1. VWMoSe6 [P3m1, No. 156]: DFT (LDA) total magnetic moment per atom 0.0 μB/atom
2. CuCrTe2 [Cm, No. 8]: DFT-r2SCAN (remark: not the ground state) average nearest-neighbor distance at the 5-coordinate Cu site 2.606 Å
3. Ru2Mn [P-3m1], on the lattice of Fe2Mn: DFT-r2SCAN (remark: doubtful) orbital magnetic moment μL of the most magnetic species 0.039 μB
4. KTlZn2P2 [P-3m1]: DFT-r2SCAN V/N 24 Å3/atom
5. NbPt2Se5Te [P3m1]: rVV10 mass per unit volume 7.918 g cm⁻³, mean nearest-neighbor separation 2.615 Å, unit-cell parameter a 3.761 Å, unit cell dimension c 17.22 Å, average nearest-neighbor distance at the 6-coordinate Nb site 2.766 Å
6. La2SnBr2 [R-3m]: LDA+SOC (remark: doubtful: it includes the strain energy of another functional's geometry) enthalpy of formation -1.6 eV/atom
7. Ge4SiC3 [Pmm2], at 8 GPa: rev-vdW-DF2 V/N 15 Å3/atom
8. Hf3IrAu2Al3 [P-62m, No. 189]: DFT-r2SCAN density of states N(E) averaged over approximately EF ± 0.2 eV 0.440 states/eV per atom
9. BaPtN [P42/mmc, No. 131], +6.75% shear strain between [100] and [001]: PET-OMAD-S (machine-learned potential) energy difference ΔE with respect to the unstrained lattice 7.938 meV per atom, shearing stress (τ) 1.872 GPa
10. WVS2Se2 [P-6m2, No. 187]: DFT-r2SCAN (remark: doubtful: it includes the strain energy of another functional's geometry) enthalpy of formation -0.8 eV/atom
11. Rb2Li4Ac2BiSb3 [Cm, No. 8]: r²SCAN+D3(BJ)-ATM (remark: doubtful: it includes the strain energy of another functional's geometry) enthalpy of formation -1.0 eV/atom
12. VRuFeIn [F-43m, No. 216]: DFT-PBEsol enthalpy of formation 0.0 eV/atom
13. C5H10N2Te2 [C2/c, No. 15]: DFT (LDA) hole effective mass (harmonic mean over directions) 1.026 m₀
14. YNiCu [Pmma, No. 51], -1% biaxial strain in the (100) plane: r²SCAN+rVV10 density of states N(E) averaged over approximately EF ± 0.2 eV 0.639 states/eV per atom, energy difference ΔE with respect to the unstrained lattice 1.110 meV per atom, half-trace of the in-plane stress tensor (compression negative) -0.971 GPa
15. CuAlTe2 [Pm, No. 6]: DFT (LDA) electron effective mass 0.40 m₀
16. Hf3Mn2Pd [P4/mmm], +2% biaxial strain in the (110) plane, other dimensions held: DFT-r2SCAN (remark: doubtful) energy difference ΔE with respect to the unstrained lattice 15.08 meV per atom
17. Fe3Ir2PdNi6 [Pmm2, No. 25]: TM density of states N(E) averaged over approximately EF ± 0.4 eV 0.903 states/eV per atom, spin polarization P close to the Fermi level -28.68 %, largest atomic spin magnetic moment 2.995 μB
18. Cr6GaGe [Pm-3], +2.4% biaxial strain in the (001) plane: DFT-r2SCAN mass per unit volume 7.798 g cm⁻³, smallest first-neighbour distance of germanium 2.532 Å, maximum first-shell Ge–neighbour separation r_max 2.586 Å, out-of-plane strain normal to (001) -1.495 %
19. KFeO3 [Pm-3m], spins parallel: DFT-HSE06 computed E_gap 0.0 eV
20. K9NTe3 [Pm-3m]: DFT-r2SCAN compression modulus 17 GPa
21. Ba2Y2O5 [P21/c, No. 14]: DFT-r2SCAN extinction coefficient at 589 nm 0.000
22. CdBe2ZnS4 [P3m1]: DFT-PBEsol mass per unit volume 3.768 g cm⁻³, mean nearest-neighbor separation 2.193 Å, unit-cell parameter a 3.657 Å, unit cell dimension c 12.33 Å, average nearest-neighbor distance at the 4-coordinate Be site 2.173 Å
23. Zr3Se2Te4 [P-3m1, No. 164], -2.25% biaxial strain in the (0001) plane: r²SCAN+D3(BJ) (remark: doubtful) energy difference ΔE with respect to the unstrained lattice 8.987 meV per atom
24. Ta3Au3Zn3Al2Ga [P-1, No. 2]: DFT-HSE06 V/N 16 Å3/atom
25. thortveitite (Sc2Si2O7), at 3 GPa: DFT-HSE06 unit-cell parameter a 6.464 Å, cell length b 8.449 Å, unit cell dimension c 4.663 Å, mass per unit volume 3.449 g cm⁻³, mean nearest-neighbor separation 1.701 Å, average nearest-neighbor distance at the 6-coordinate Sc site 2.110 Å [observed: Sc2Si2O7 (C2/m): a = 6.503, b = 8.498, c = 4.682 Å (structure refinement, on the paper's own axes); Sc2Si2O7 (thortveitite, C2/m) at ambient pressure: density = 3.3 g/cm³]
26. Ta2NbSbO10 [Pm, No. 6], +4.5% biaxial strain in the (010) plane: DFT-PBEsol unit-cell parameter a 5.504 Å, cell length b 3.564 Å, unit cell dimension c 13.00 Å, mass per unit volume 4.797 g cm⁻³, mean nearest-neighbor separation 1.882 Å, smallest first-neighbour distance of niobium 1.808 Å
27. wurtzite InP [P63mc], +2.25% shear strain between [0001] and [1-100]: r²SCAN+D3(BJ) computed smallest direct gap 1.075 eV [observed: InP (P63mc): band gap = 1.42 eV (nanostructure, 300 K, photoluminescence)]
28. Sc3CrHf3N8 [R-3m, No. 166]: HSEsol computed E_gap 0.0 eV
29. MnNi14Sn [P4/mmm, No. 123]: MACE-MPA-0 (machine-learned potential) (remark: without LO-TO splitting) ω_max(Γ) 285 1/cm
30. La2FeGe4 [Amm2, No. 38]: AM05+U density of states N(E) averaged over approximately EF ± 0.2 eV 0.683 states/eV per atom, spin polarization P close to the Fermi level -24.01 %, largest atomic spin magnetic moment 1.343 μB
31. Ru3Pd3Al5Sn [Cmm2, No. 35], on the lattice of Ru3Pd3Al5Ga: DFT-r2SCAN mean nearest-neighbor separation 2.557 Å, average nearest-neighbor distance at the 14-coordinate Sn site 2.816 Å
32. HfSe3 [P21/m]: DFT-r2SCAN median energy of optical excitations 4.476 eV